Calculations on Co2V [P-3m1] (constrained to the VCr2 lattice) with GGA-PBEsol yield a magnetization M of 0.64 μB/atom.

Calculations on wurtzite LiCl (strained +3% in shear between [0001] and [11-20]) with GW (G0W0 from PBE) yield a computed lowest direct bandgap of 8.891 eV. In experiments on unstrained LiCl (Fm-3m), the band gap is 9.4 eV.

With PET-OMat-S (machine-learned potential), we obtain for Ag2Au3 [P4/mmm] an elastic constant C11 of 103.7 GPa, an elastic constant C12 of 119.2 GPa, an elastic constant C13 of 108.5 GPa, an elastic constant C33 of 135.8 GPa and an elastic constant C44 of 39.21 GPa.

Calculations on TiNb4CN4 [R3m] (at 2.5 GPa) with PET-OMat-S (machine-learned potential) yield an atomic volume of 10.8 Å^3/atom.